Compound & Space group & System & Theory & Result & experiment \\
\hline
Ca4AgZn & P4/mmm & - & DFT (PBEsol) & electronic density of states near the Fermi level (within about 0.2 eV) 0.929 states/eV per atom; G_Hill 16.36 GPa; aggregate Young's modulus Y (VRH) 41.03 GPa; elastic stiffness coefficient c11 52.92 GPa; elastic stiffness coefficient c12 15.71 GPa; elastic stiffness coefficient c13 17.42 GPa & - \\
V6CN2 & P-31m & constrained to the Ta6CN2 lattice & WC & electronic density of states near the Fermi level (within about 0.2 eV) 0.794 states/eV per atom & - \\
VSn2S3Se3 & R3 & -1.2% (0001) biaxial strain & r2SCAN+D3(BJ)-ATM+SOC & electronic density of states near the Fermi level (within about 0.2 eV) 0.287 states/eV per atom; strain energy per atom 3.207 meV/atom; ⟨σ_∥⟩ (tension positive) -1.844 GPa & - \\
orthorhombic platinum silicide & Pnma & - & r2SCAN+SOC & electronic density of states near the Fermi level (within about 0.2 eV) 0.232 states/eV per atom & - \\
Ti2TaNbGe2 & P-4m2 & - & revTPSS & electronic density of states near the Fermi level (within about 0.2 eV) 0.575 states/eV per atom & - \\
Ti2InC MAX phase & - & +3.6% (10-10) biaxial strain & HSE06 hybrid DFT & electronic density of states near the Fermi level (within about 0.2 eV) 0.236 states/eV per atom & - \\
Pd2AuIn4 & C2/m & - & DFT (PBEsol) & electronic density of states near the Fermi level (within about 0.2 eV) 0.401 states/eV per atom & - \\
BaMgIn3 & I-4m2 & -0.5% (001) biaxial strain & r2SCAN+D3(BJ)-ATM+SOC & electronic density of states near the Fermi level (within about 0.2 eV) 0.296 states/eV per atom; strain energy per atom 0.344 meV/atom; ⟨σ_∥⟩ (tension positive) -0.413 GPa & - \\
Nb4CuSn & I422 & constrained to the Nb4CuGa lattice & HSE06 hybrid DFT & electronic density of states near the Fermi level (within about 0.2 eV) 0.549 states/eV per atom & - \\
Mg3TiRh4 & P4/mmm & - & DFT (PBEsol) & electronic density of states near the Fermi level (within about 0.2 eV) 0.385 states/eV per atom; G_Hill 73.96 GPa; aggregate Young's modulus Y (VRH) 190.3 GPa; elastic stiffness coefficient c11 256.0 GPa; elastic stiffness coefficient c12 95.66 GPa; elastic stiffness coefficient c13 104.9 GPa & - \\
rock-salt scandium nitride & Fm-3m & +3% uniaxial deformation along [111] & DFT-LDA & electronic density of states near the Fermi level (within about 0.2 eV) 0.035 states/eV per atom; strain energy per atom 12.58 meV/atom; longitudinal stress in uniaxial tension (+) or compression (−) 12.49 GPa & - \\
Ta2Pb & I4/mmm & -3.6% (110) biaxial strain & TM & electronic density of states near the Fermi level (within about 0.2 eV) 0.391 states/eV per atom; mean Fermi velocity ⟨v_F⟩ 5.135 10⁵ m/s; strain energy per atom 61.44 meV/atom; ⟨σ_∥⟩ (tension positive) -15.36 GPa & - \\
BaCaPtAl & R3m & - & mBEEF & electronic density of states near the Fermi level (within about 0.2 eV) 0.955 states/eV per atom; mean Fermi velocity ⟨v_F⟩ 3.363 10⁵ m/s & - \\
Ca6PtAg & Amm2 & - & DFT (PBEsol) & electronic density of states near the Fermi level (within about 0.2 eV) 0.790 states/eV per atom & - \\
Ti3MoRu2 & P4/mmm & constrained to the Zr3MoRu2 lattice & LAK & electronic density of states near the Fermi level (within about 0.2 eV) 0.792 states/eV per atom & - \\
A15 V3Ga & Pm-3n & - & HISS & electronic density of states near the Fermi level (within about 0.2 eV) 1.033 states/eV per atom & - \\
Mo2NbRu2Cu & P4mm & - & DFT (PBEsol) & electronic density of states near the Fermi level (within about 0.2 eV) 1.010 states/eV per atom; G_Hill 92.84 GPa; aggregate Young's modulus Y (VRH) 247.5 GPa; elastic stiffness coefficient c11 416.9 GPa; elastic stiffness coefficient c12 118.4 GPa; elastic stiffness coefficient c13 205.8 GPa & - \\
Zr4C2SbP & P-6m2 & - & HISS & electronic density of states near the Fermi level (within about 0.2 eV) 0.400 states/eV per atom & - \\
RuSn2 & I4/mcm & +2% (110) biaxial strain, out-of-plane dimension fixed & DFT (PBEsol) & electronic density of states near the Fermi level (within about 0.2 eV) 0.678 states/eV per atom; strain energy per atom 14.31 meV/atom; ⟨σ_∥⟩ (tension positive) 5.594 GPa & - \\
Mg2Sc6C & Fm-3m & constrained to the Mg2Sc6O lattice & DFT-LDA & electronic density of states near the Fermi level (within about 0.2 eV) 1.396 states/eV per atom & - \\
NiPt & R-3m & - & rev-vdW-DF2 & electronic density of states near the Fermi level (within about 0.2 eV) 1.517 states/eV per atom; mean Fermi velocity ⟨v_F⟩ 3.225 10⁵ m/s; spin polarisation near the Fermi level -62.91 %; maximum local spin moment 0.745 Bohr magnetons & Ni0.5Pt0.5 (alloy, Fm-3m): ordered moment = 0.28 μB (for Ni, magnetic diffuse neutron scattering) \\
Pt2Mo-type VNi2 & Immm & +3% uniaxial strain along [001], other dimensions held & LDA (VWN) & electronic density of states near the Fermi level (within about 0.2 eV) 0.874 states/eV per atom; mean Fermi velocity ⟨v_F⟩ 3.412 10⁵ m/s & - \\
Mo2Ge & P-31m & - & DFT (PBEsol) & electronic density of states near the Fermi level (within about 0.2 eV) 0.587 states/eV per atom & - \\
TaZr3C4 & Pm-3m & - & r2SCAN+SOC & electronic density of states near the Fermi level (within about 0.2 eV) 0.194 states/eV per atom & - \\
palladium monogermanide & P2_13 & at p = 10 GPa & optB88-vdW & electronic density of states near the Fermi level (within about 0.2 eV) 0.294 states/eV per atom & - \\
Hf2NiAl3 & R-3m & - & LDA (VWN) & electronic density of states near the Fermi level (within about 0.2 eV) 0.906 states/eV per atom & - \\
TaMo7 & Im-3m & - & r2SCAN+SOC & electronic density of states near the Fermi level (within about 0.2 eV) 0.560 states/eV per atom & - \\
Zn3AlO4 & I-42m & - & optB88-vdW & electronic density of states near the Fermi level (within about 0.2 eV) 0.104 states/eV per atom & - \\
Ca2CuO2F2 & I4/mmm & - & optB86b-vdW+U & electronic density of states near the Fermi level (within about 0.2 eV) 0.102 states/eV per atom & - \\
Hf2TiCN2 & Imm2 & - & WC & electronic density of states near the Fermi level (within about 0.2 eV) 0.314 states/eV per atom & - \\
Ni2Ga & I4/mcm & at p = 8 GPa & HSE06 hybrid DFT & electronic density of states near the Fermi level (within about 0.2 eV) 0.415 states/eV per atom & - \\
Ga3AlP2Sb2 & P3m1 & +1% uniaxial deformation along [11-20] & optPBE-vdW & electronic density of states near the Fermi level (within about 0.2 eV) 0.055 states/eV per atom; strain energy per atom 0.625 meV/atom; longitudinal stress in uniaxial tension (+) or compression (−) 0.817 GPa & - \\